## HfTaFe4 [F-43m], Nb substituting for Ta, 25% Nb
DFT-HSE06 results
electronic DOS in a window of about ±0.4 eV centered on the Fermi energy: 0.391 states/eV per atom
spin polarisation near the Fermi level: 54.11 %
net spin magnetic moment per cell: 35.76 μB
highest spin magnetic moment among all atomic sites: 3.030 μB

## Pt2MnZr(100) surface [I-4m2, #119], 3.9 Å thick film
vdW-DF-C09 results
electronic DOS in a window of about ±0.2 eV centered on the Fermi energy: 1.058 states/eV per atom
spin polarisation near the Fermi level: -34.06 %
highest spin magnetic moment among all atomic sites: 4.344 μB

## SnSr2O4 [P42/ncm, #138], Se_O (site 2 of 3), 1 out of 16
DFT-HSE06 results
theoretical largest energy gap near the Fermi level: 3.006 eV
theoretical energy of the lowest unoccupied state relative to the highest occupied state: 3.006 eV
measured: undoped SnSr2O4 (Cmce): optical gap = 4.6 eV (roughly, at an unstated temperature, by optical absorption)

## WNb2TaS8 [Pmm2, #25]
rev-vdW-DF2 results
V/N: 19.1 Å³/atom

## Ir3Ba2O8 [C2/m, #12], N_O (site 2 of 3), 1 out of 16
HSEsol results
remark: doubtful: the average over energy may be far from the value at the Fermi level itself, and can even change the other way
electronic DOS in a window of about ±0.4 eV centered on the Fermi energy: 0.187 states/eV per atom

## NiAuIn4 [P4/mmm]
r2SCAN+SOC results
electronic DOS in a window of about ±0.4 eV centered on the Fermi energy: 0.374 states/eV per atom

## Hf2MoNbO8 [C222, #21]
DFT-r2SCAN results
net magnetization: 0.25 μB per atom

## ZnHgS2(010) surface [Pna21, #33], 11.9 Å thick film
DFT-HSE06 results
specific surface energy: 0.28 J/m²

## SnMnSr [P4/nmm, #129], V_Sn (q = 0), 24-atom simulation cell
DFT-r2SCAN results
highest spin magnetic moment among all atomic sites: 4.412 μB

## Pt5PdZn2 [Pbam], Cd substituting for Zn, 1 in 8
r2SCAN+D3(BJ) results
electronic DOS in a window of about ±0.4 eV centered on the Fermi energy: 0.770 states/eV per atom

## ilmenite-type ZnGeO3
DFT-HSE06 results
hole conductivity effective mass (directional harmonic mean): 1.990 m0

## HgRbBr3(001) surface [C2/m, #12], 10.2 Å thick film
rSCAN results
valence band maximum below the vacuum level: 6.75 eV